Simulation summary

Au3Co3Fe2 [No. 47] was studied in PBEsol, where its magnetic moment equals 1.38 μB per atom. WMo5 [P4/mmm] (-1.6% uniaxial strain along [001]) was studied in PBEsol, where its lattice constant a equals 3.148 Å, its lattice parameter c equals 9.259 Å, its crystal density equals 12.01 g cm⁻³, its mean nearest-neighbor separation equals 2.708 Å, its minimum first-shell distance around Mo equals 2.706 Å and its d_max from Mo to its first coordination shell equals 2.712 Å. Within SCAN, CdO2Sn [No. 129] is found to have a theoretical smallest valence-to-conduction band gap at the same k-point of 1.440 eV. ordered Si0.5Ge0.5 [No. 53] ((001) biaxial strain, ε = -1%) was studied in Tersoff (force field) (remark: without LO-TO splitting), where its highest Γ-point phonon frequency equals 525 cm-1. Measurements on Si0.5Ge0.5 (diamond-type random alloy, Fd-3m) find a highest zone-centre phonon of 490 cm⁻¹ (film, 300 K, Raman scattering). Ca2P [No. 166] ((0001) biaxial strain, ε = -0.5%) was studied in LDA, where its density of electronic states g(E) within roughly 0.2 eV on either side of the Fermi level equals 0.622 states/eV per atom, its average Fermi velocity equals 2.891 10⁵ m/s, its strain energy per atom equals 0.200 meV per atom and its mean in-plane stress σ∥ (positive = tensile) equals -0.376 GPa. A two-dimensional structure of S2Se2TaV (at the lattice parameters of TaSnSe2S2) was studied in PW91, where its magnetic moment equals 0.32 μB per atom. Pb6SeTe5 [No. 12] (+2.4% biaxial strain in (100), no Poisson relaxation) was studied in HSE06@PBE, where its theoretical VBM–CBM gap equals 1.06 eV. Within SevenNet-l3i5 (machine-learned potential), CuO (cupric oxide) [No. 225] is found to have an atomic volume of 9.5 Å3/atom. Experimentally, CuO (C2/c) has a volume of 10.13 Å³/atom (diffraction). Al2As3In [No. 44] was studied in PBEsol (remark: without LO-TO splitting), where its highest Γ-point phonon frequency equals 351 cm-1. Within PET-OMat-S (machine-learned potential), B2CoFe [No. 38] is found to have an atomic volume of 7.9 Å3/atom. Within PBE, AgMn6N2Zn [No. 123] (remark: doubtful: it includes the strain energy of another functional's geometry) is found to have a ΔEf of -0.10 eV atom⁻¹. Within PBE, Al2N4ZnZr [No. 6] is found to have an atomic volume of 12.3 Å3/atom.